DFT results

- Cu2PbSeTe2 (Cmc21): PBEsol (remark: without LO-TO splitting) top optical phonon 215 cm-1
- FeCo4Ni (#156): TASK density of states within about 0.2 eV of the Fermi level 0.735 states/eV per atom, spin polarisation near the Fermi level -67.67 %, largest spin moment on one atom 2.867 μB
- Ni2PtAu9 (C2/m): r2SCAN (remark: doubtful) bulk modulus 155 GPa
- Rb3AuCl2 (#139): PBEsol calculated band gap 2.8 eV
- CsKNa2Se2 (#99): r2SCAN hole mass (harmonic mean over directions) 1.246 m_e
- In2GaNAs2 (#156): r2SCAN energy of formation -0.2 eV/atom
- Zr3SeTe5 (P3m1), -0.8% biaxial strain in the (0001) plane: HSE06+D3(BJ) volume 27 Å³/atom
- FeRhNi4 (#38): PBEsol+DMFT largest lasting moment of a d shell in the paramagnet 2.576 μB, largest instantaneous moment of a d shell 2.800 μB
- Ba2Pt3 (P-3m1): rMS-RPBEl density of states within about 0.4 eV of the Fermi level 0.656 states/eV per atom
- rhombohedral Se (#148), at 4 GPa: HSE06+D3 volume 23 Å³/atom; vs observed: Se (R-3) at ambient pressure: volume = 27.51 Å³/atom (diffraction)
- Ni3Sn (P63/mmc), -1.2% uniaxial strain along [1-100]: PBEsol density of states within about 0.2 eV of the Fermi level 0.585 states/eV per atom, energy relative to the unstrained cell 1.306 meV/atom, uniaxial stress, positive in tension -2.810 GPa
- C2H2O4 (#14), at 1 GPa: HSE06+D3(BJ) (remark: without LO-TO splitting) top optical phonon 2994 cm-1
- MgSn4Se5 (C2/m): r2SCAN calculated smallest direct gap 0.396 eV
- PbGe3O8 (#65), on the lattice of SnGe3O8: vdW-DF calculated band gap 0.7 eV
- SnPb3 (#221): LDA bulk modulus 55 GPa
- ZrPdP (#189): r2SCAN (remark: doubtful) resistivity from phonons at 300 K (in the basal plane) 168.8 μΩ cm, resistivity from phonons at 300 K (along c) 118.0 μΩ cm, electron-phonon coupling constant λ 1.217, electrons' mean free path at 300 K 1.441 nm